Simulation summary

With r2SCAN, we obtain for Pd2HfF8 (C2/m) a G-modulus of 19.8 GPa, an elastic modulus (E) of 52.6 GPa, a Poisson's ratio of 0.33, a density of 5.87 g/cm^3, a modulus of hydrostatic compression of 32.0 GPa and a universal elastic anisotropy index of 9.9.
Calculations on SrSi6N8 (Imm2) with r2SCAN yield a stiffness matrix element C44 of 84.9 GPa, a stiffness matrix element C55 of 132 GPa and a stiffness matrix element C66 of 93.5 GPa.
Calculations on Sc6SbS5 (C2/m) with r2SCAN yield a stiffness matrix element C44 of 73.7 GPa, a stiffness matrix element C55 of 77.1 GPa, a stiffness matrix element C66 of 55.5 GPa, a stiffness matrix element C15 of -27.9 GPa, a stiffness matrix element C25 of 27.6 GPa and a stiffness matrix element C35 of -0.9 GPa.
When SrGeO3 (cubic perovskite, Pm-3m) is measured, the smallest direct gap is 3.5 eV and the band gap is 2.7 eV. With HSE06, we obtain for SrGeO3 (C2/c) a theoretical E_g^dir of 4.95 eV and a theoretical SOC-corrected band gap of 4.86 eV.
Calculations on Zr2Cr4Co3C3 (C2/c) with r2SCAN yield a distance between the nearest chromium and carbon atoms of 1.96 Å, a distance between the nearest zirconium and carbon atoms of 2.27 Å and a nearest-neighbour spacing d(Co–Co) of 2.54 Å.
Calculations on Ra2La2Cu2Ti2O11 (P4/mmm) with HSE06 yield a theoretical electronic band gap of 2.6 eV.
With r2SCAN, we obtain for BaCu2Au9 (I41/amd) an average Bader volume of Ba of 24.3 Å3, an average Bader volume of Cu of 11.8 Å3 and an average Bader volume of Au of 19.9 Å3.
With r2SCAN+U, we obtain for Pu2Br3F (C2/m) an average partial charge on plutonium by Bader partitioning of 1.55 e, an average partial charge on bromine by Bader partitioning of -0.75 e and an average partial charge on fluorine by Bader partitioning of -0.85 e.
With r2SCAN+U, we obtain for LiMnVF6 (P42nm) a density of states effective mass for electrons of 38 mₑ, a conduction band effective density of states N_c at room temperature of 5.9e+21 per cm³, an energy offset of the next same-spin conduction band of 1.22 eV, a hole eff. mass of 22 mₑ, a hole density-of-states effective mass of 15 mₑ and a valence band effective density of states N_v at room temperature of 1.4e+21 per cm³.
Calculations on MnPd4Sb (C2/m) with r2SCAN yield an enthalpy of formation of -0.4 eV per atom.
With r2SCAN+rVV10, we obtain for C16H11NO2 (P-1) an average partial charge on carbon by Bader partitioning of 0.16 e, an average partial charge on hydrogen by Bader partitioning of 0.11 e, an average partial charge on oxygen by Bader partitioning of -1.19 e and an average partial charge on nitrogen by Bader partitioning of -1.35 e.
Calculations on Ba2Re6S11 (R-3c) with r2SCAN shifted to the HSE06 gap yield a n_o(589 nm) of 3.44 and a real part of the refractive index for E ∥ c at 589 nm of 3.89.
Calculations on Rb2Hg2ThI6 (C2/m) with r2SCAN+rVV10 yield an average partial charge on rubidium by Bader partitioning of 0.84 e, an average partial charge on mercury by Bader partitioning of -0.06 e, an average partial charge on thorium by Bader partitioning of 2.24 e and an average partial charge on iodine by Bader partitioning of -0.64 e.
With r2SCAN, we obtain for Y3Fe8Co (R-3m) an average partial charge on yttrium by Bader partitioning of 1.51 e, an average partial charge on iron by Bader partitioning of -0.45 e and an average partial charge on cobalt by Bader partitioning of -0.92 e.
With r2SCAN, we obtain for Hf4Zn3Al (Pmm2) an average Bader volume of Hf of 17.5 Å3, an average Bader volume of Zn of 19.6 Å3 and an average Bader volume of Al of 17.5 Å3.
With r2SCAN, we obtain for LaYCo (P21/m) an enthalpy of formation of 0.0 eV per atom.